- GeSi2 (Cm), under 2 GPa pressure: mBJ hole effective mass (harmonic mean over directions) 0.244 m_e
- HfTiO4 (hafnium titanate) (P-4m2), under 6 GPa pressure: GLLB-SC (remark: doubtful) average electron effective mass 1.52 m_e
- KTiOSe (Pmm2), +1.5% biaxial strain parallel to (100): PBEsol magnetization M 0.25 μB/atom
- In3As2Sb (Imm2): PBEsol G_Hill 24.11 GPa, polycrystalline Young's modulus (Hill) 62.46 GPa, Hill-averaged Poisson ratio 0.295, empirically estimated Vickers hardness 3.641 GPa, polycrystalline longitudinal sound velocity 3.838 km s⁻¹, transverse sound velocity vt of the polycrystalline aggregate 2.069 km s⁻¹
- WS3 (tungsten trisulphide) (P4/ncc): LDA calculated direct band gap 0.895 eV
- Ti2Sn (P6_3/mmc): TPSS (remark: doubtful) near-Fermi-level density of states (DOS, window half-width ≈ 0.2 eV) 0.570 states/eV per atom
- In4Ga3AlN8 (Pm), +1% biaxial strain parallel to (001): PET-OMAD-S (machine-learned potential) atomic volume 13.3 Å3/atom
- hcp rhenium: PBEsol lowest ω_opt(Γ) (< 0 if imaginary) 105.7 1/cm
- Ti2Ga (P63/mmc): r²SCAN (remark: without LO-TO splitting) maximum zone-center phonon frequency (no LO-TO splitting) 305 1/cm
- InGa2P3 (Cm): GW (G0W0@PBE) calculated direct band gap 1.820 eV
- TiCo2Pd (P4mm): PBEsol near-Fermi-level density of states (DOS, window half-width ≈ 0.2 eV) 1.101 states/eV per atom, mean Fermi speed 2.135 10⁵ m/s, spin polarisation of the electronic states near the Fermi level -25.29 %, maximum site-projected spin moment 1.942 Bohr magnetons
- GaAl2 (I4/mmm): PBEsol lowest ω_opt(Γ) (< 0 if imaginary) 84.13 1/cm
- In3GaP4 (P-4m2), -0.8% biaxial strain parallel to (001): GFN1-xTB (tight binding) elastic strain energy 0.855 meV per atom, average in-plane stress (σxx + σyy)/2 (tensile > 0) -0.680 GPa
- WMo2Ni2 (C2/m): PBE calculated Eg 0.00 eV
- YNbO4 (yttrium niobate) (P4/nbm): SevenNet-0 (machine-learned potential) relative total energy (P-4m2 phase taken as zero) -215.9 meV per atom
- CuMnSb (I-4m2): WC maximum site-projected spin moment 3.875 Bohr magnetons [experiment: CuMnSb (cubic half-Heusler, F-43m): ordered moment 3.95 μB (for Mn)]
- CdCl2-type NiCl2 (R-3m): revPBE+U magnetization M 0.67 μB/atom
- TiNbO4 (I-4m2): PBE+U magnetization M 0.09 μB/atom
- HfTiTa2O8 (C222): MACE-MPA-0 (machine-learned potential) lowest ω_opt(Γ) (< 0 if imaginary) 18.58 1/cm
- ZrTe2 (zirconium ditelluride) (P-3m1), +2.25% equibiaxial strain in (0001), other strain components zero: PBE+D3(BJ) near-Fermi-level density of states (DOS, window half-width ≈ 0.2 eV) 0.314 states/eV per atom, mean Fermi speed 4.688 10⁵ m/s, elastic strain energy 7.606 meV per atom, average in-plane stress (σxx + σyy)/2 (tensile > 0) 1.838 GPa
- ZrSnSe2Te2, two-dimensional (2D) nanosheet, ε_biax = -3% in plane: MACE-MPA-0 (machine-learned potential) elastic strain energy 16.14 meV per atom, mean in-plane 2D stress (positive = tensile) -1.939 N/m
- SbTaS4 (Cm), under 3 GPa pressure: PBE+D3(BJ) maximum first-shell Ta–neighbour separation r_max 2.487 angstrom, volume strain εV -7.042 %
- Zr3C (P6_322), constrained to the Zr3O lattice: PBE mean NN distance 2.269 angstrom, ⟨d⟩ from the C site to its 6 NNs 2.269 angstrom
- AgCuMn2As2 (Pm), uniaxial strain ∥ [100]: +1.5%, transverse dimensions constant: LDA near-Fermi-level density of states (DOS, window half-width ≈ 0.4 eV) 0.426 states/eV per atom, maximum site-projected spin moment 3.814 Bohr magnetons